Simulation summary

Within TM, PtInSi (P4/nmm, No. 129) (ε_[110] = -0.75%, uniaxial) is found to have a calculated VBM–CBM gap of 0.00 eV.
γ-InSe ((101̄0) biaxial strain, ε = +1.2%) was studied in HSE06+D3, where its cell volume per atom equals 30.7 Å3/atom.
ScTaRu (Pmmm, No. 47) was studied in PBEsol, where its formation energy equals -0.29 eV atom⁻¹.
AlAs (-3% (001) biaxial strain, out-of-plane dimension fixed) was studied in GW (G₀W₀@PBE), where its calculated direct band gap equals 3.170 eV. In experiments on unstrained AlAs (F-43m), the smallest direct gap is 3.02 eV (at room temperature).
Within OFR2, La2NiCu (P21/m) is found to have a DOS within ~0.2 eV of E_F of 0.944 states/eV per atom.
cubic CsPbBr₃ (ε_[110] = +1%, uniaxial) was studied in SCAN, where its cell volume per atom equals 41.5 Å3/atom. In experiments on unstrained CsPbBr3 (Pm-3m), the volume is 40.45 Å³/atom (diffraction).
NaMg2AlSeS3 (Cm) (+2% biaxial strain in the (010) plane) was studied in PBEsol, where its strain energy equals 2.508 meV/atom and its mean in-plane stress σ_∥ (positive = tensile) equals 0.963 GPa.
Ga3BN2P2 (P3m1) (at 12 GPa) was studied in LDA+SOC, where its calculated VBM–CBM gap equals 0.00 eV.
BiOF (R3̄m, No. 166) was studied in PBEsol, where its cell volume per atom equals 15.3 Å3/atom. Measurements on BiOF (P4/nmm) find a volume of 14.57 Å³/atom (diffraction).
Within r2SCAN+rVV10, NbSi2O6 (P-31m) is found to have a DOS within ~0.2 eV of E_F of 0.629 states/eV per atom.
orthorhombic ZnGeN₂ (ε_[001] = +1%, uniaxial) was studied in mBJ, where its calculated VBM–CBM gap equals 2.89 eV. Experiment gives unstrained ZnGeN2 (Pna21) a band gap of 3.2 eV (powder, diffuse reflectance at room temperature).
Within HSE06, α-NbO₂ (I4₁/a, No. 88) ((001) biaxial strain, ε = -1%) is found to have a calculated VBM–CBM gap of 1.56 eV. Experiment gives unstrained NbO2 (I41/a) a band gap of 0.88 eV.
Within GW (G₀W₀@PBEsol), RbLiSiF6 (P312) is found to have a calculated VBM–CBM gap of 11.38 eV.
CsCl-type SrTe (at a pressure of 3 GPa) was studied in HSE06, where its cell parameter a equals 3.977 Å, its mass density equals 5.683 g cm⁻³, its average nearest-neighbor distance ⟨d_NN⟩ equals 3.444 Å, its shortest center-to-vertex distance in the Te coordination polyhedron equals 3.444 Å, its longest Te bond length in the first coordination shell equals 3.444 Å and its volumetric change equals -6.566 %. Experimentally, SrTe (rock-salt, Fm-3m) at ambient pressure has a density of 4.83 g/cm³.
Within vdW-DF-C09, FeAu2In (Pmmm) is found to have a DOS within ~0.4 eV of E_F of 0.725 states/eV per atom and a max. atomic spin moment m_s of 2.611 Bohr magnetons.
Within HISS, Ni8As2P (C2/m) is found to have a DOS within ~0.4 eV of E_F of 0.289 states/eV per atom.